* AgNaBeSiSe4 [I-4, no. 82], -1.6% uniaxial strain along [110]: DFT-r2SCAN lowest optical phonon frequency at Γ (imaginary shown as negative) 40.13 1/cm, average high-frequency dielectric constant 5.880, orientationally averaged refractive index in the long-wavelength limit 2.425
* Mg4Te2SSe [Pmm2, no. 25]: DFT-PBEsol static k value 7.7
* Na2AuCuTe2 [P-6m2]: DFT-PBEsol enthalpy of formation -0.45 eV per atom
* B19 WIr [Pmma], -0.75% biaxial strain in the (100) plane: SCAN electronic DOS in a window of about ±0.2 eV centered on the Fermi energy 0.555 states/eV per atom, ⟨v_F⟩ 6.256 10⁵ m/s, E(ε) − E(0) 4.162 meV atom⁻¹, avg. in-plane stress (+ = tension) -6.042 GPa
* Sc3FeO [Pm-3m], -1.5% biaxial strain in the (111) plane: PBEsol+DMFT calculated E_g 0.00 eV
* ordered Sn0.25Si0.25Ge0.5 [P-4m2, no. 115]: DFT-PBEsol V/N 24.6 Å3/atom
* SnAuAgIn [I-4m2]: HISS V/N 20.9 Å3/atom
* iron cobalt germanide (Fe2Co3Ge) [P-3m1, no. 164]: SevenNet-l3i5 (machine-learned potential) lowest optical phonon frequency at Γ (imaginary shown as negative) 83.74 1/cm
* zirconium titanium selenide (ZrTi2Se6) [R-3, no. 148], +4.5% biaxial strain in the (0001) plane, other dimensions held: r2SCAN+D3(BJ) (remark: without LO-TO splitting) highest optical phonon frequency at Γ 252 1/cm
* L12 lanthanum tristannide: WC V/N 26.6 Å3/atom [measured: volume = 27.17 Å³/atom (diffraction)]
* WSn3S6Se2 [P3m1, no. 156]: r2SCAN+rVV10 V/N 22.7 Å3/atom
* Hg2Cd4S4TeSe [P1, no. 1]: DFT-PBEsol (remark: without LO-TO splitting) highest optical phonon frequency at Γ 283 1/cm